Calculated properties

Formula & Symmetry & Theory & Remark & Result & experiment \\
\hline
CaTaO2N & Pmc21 & PBE & - & lattice constant a 7.840 Å; unit-cell edge length b 5.599 Å; c 5.716 Å & - \\
B2 ScIr & - & r2SCAN & - & lattice constant a 3.212 Å & a = 3.206 Å \\
Tl2Te3 & Cc & HSE06 & - & lattice constant a 12.097 Å; unit-cell edge length b 6.828 Å; c 10.513 Å; lattice angle β 121.55 ° & - \\
La2Hf2O7 pyrochlore & - & LAK & - & lattice constant a 10.857 Å & a = 10.753 Å (pyrochlore, powder, calcined at 1200 °C, synchrotron XRD) \\
orthorhombic Cs2Ba3(P2O7)2 & P2_12_12_1 & r2SCAN+D3 & - & lattice constant a 8.990 Å; unit-cell edge length b 9.553 Å; c 18.721 Å & a = 9.017, b = 9.606, c = 18.689 Å (296 K, diffraction, on the paper's own axes) \\
cubic Laves phase ZrMo2 & - & PBEsol & - & lattice constant a 7.530 Å & a = 7.53 Å (MgCu2 type, 68 wt% Mo alloy annealed at 1350 C for 150 h) \\
orthorhombic Sb2S3 & - & RPBE & it relaxed far from the starting structure & lattice constant a 15.189 Å; unit-cell edge length b 3.894 Å; c 11.482 Å & a = 11.284, b = 3.822, c = 11.203 Å (diffraction, on the paper's own axes) \\
monoclinic Cs2SnP2Se6 & P2_1/c & PBE0 & - & lattice constant a 10.321 Å; unit-cell edge length b 13.242 Å; c 11.499 Å; lattice angle β 94.83 ° & - \\
ZrCl3 & P63/mcm & optB86b-vdW & - & lattice constant a 6.345 Å; c 6.021 Å & a = 6.384, c = 6.134 Å (powder, Guinier X-ray diffraction) \\
bcc Cr & - & rev-vdW-DF2 & - & lattice constant a 2.840 Å & a = 2.885 Å (annealed, X-ray diffraction) \\
CsCl-type CsI & - & PBEsol & - & lattice constant a 4.508 Å & a = 4.57 Å (CsCl type, 298 K) \\
body-centered cubic Li & - & PBE+D3 & - & lattice constant a 3.322 Å & a = 3.509 Å (bcc, 293 K) \\